B20 NiSi | r2SCAN | volume per atom 11.1 A^3/atom; vs measured: NiSi (Pnma): volume = 12.09 Å³/atom (diffraction)
tetragonal LaY2Cd (space group P4/mmm) | r²SCAN+D3(BJ)-ATM | volume per atom 30.4 A^3/atom
LiNbO3-type LiTaO3, at p = 5 GPa | optPBE-vdW | volume per atom 10.4 A^3/atom; vs measured: LiTaO3 (R3c) at ambient pressure: volume = 10.57 Å³/atom (293 K, diffraction)
MoTe2 (space group P-6m2) | LDA | volume per atom 27.2 A^3/atom; vs measured: MoTe2 (P63/mmc): volume = 24.96 Å³/atom (diffraction)
Ti4HfRu (space group P4/mmm) | LDA | volume per atom 16.0 A^3/atom
monoclinic NiCuAg3 (space group Cm), at p = 16 GPa | PBEsol | volume per atom 13.1 A^3/atom
Ca2Rh3Ni (space group R-3m) | PET-OMat-S (machine-learned potential) | volume per atom 17.3 A^3/atom
Mg3BN3 (space group P4/mmm), +2% biaxial strain in the (001) plane | LDA | volume per atom 10.9 A^3/atom; vs measured: unstrained Mg3BN3 (P63/mmc): volume = 12.46 Å³/atom (diffraction)
hexagonal LaIr3Pt2 (space group P6/mmm) | r2SCAN | volume per atom 18.1 A^3/atom
cubic CdLaYAl (space group F-43m) | MS1 | volume per atom 27.0 A^3/atom
MgAgGaS3 (space group Cm) | r²SCAN+D3(BJ) | volume per atom 21.6 A^3/atom
monoclinic Au3Ag2 (space group C2/m), (001) biaxial strain, ε = +2.4% | SevenNet-l3i5 (machine-learned potential) | volume per atom 18.3 A^3/atom
rhombohedral SnHgS2 (space group R-3m) | MACE-MPA-0 (machine-learned potential) | volume per atom 27.7 A^3/atom
orthorhombic B3P2Sb (space group Imm2) | r2SCAN | volume per atom 13.5 A^3/atom
rhombohedral Sc3Ga2Al2N7 (space group R-3m) | PBEsol | volume per atom 9.8 A^3/atom
MgInAlO4 (space group R3m) | r2SCAN | volume per atom 11.1 A^3/atom
tetragonal Ba2MgS2I2 (space group I4/mmm) | r2SCAN | volume per atom 32.1 A^3/atom
Lu3H3I2ClBr3 (space group Cm) | r²SCAN+D3(BJ) | volume per atom 22.4 A^3/atom
cubic Sc2ZnAl (space group Fm-3m) | HSEsol | volume per atom 18.6 A^3/atom
trigonal PdAuNiSn2 (space group P3m1), (10-10) biaxial strain, ε = +1% | HSE06 | volume per atom 18.4 A^3/atom
tetragonal Li2AlBS4 (space group I-4) | HSE06 | volume per atom 17.3 A^3/atom
monoclinic RbNaMgO2 (space group C2/c), (001) biaxial strain, ε = -1.5% | PBEsol | volume per atom 15.6 A^3/atom
monoclinic Al5N2Sb2P (space group Cm) | r2SCAN | volume per atom 18.1 A^3/atom
BeLiAgGeS4 (space group I-4) | PET-MAD-S 1.6 (machine-learned potential) | volume per atom 19.0 A^3/atom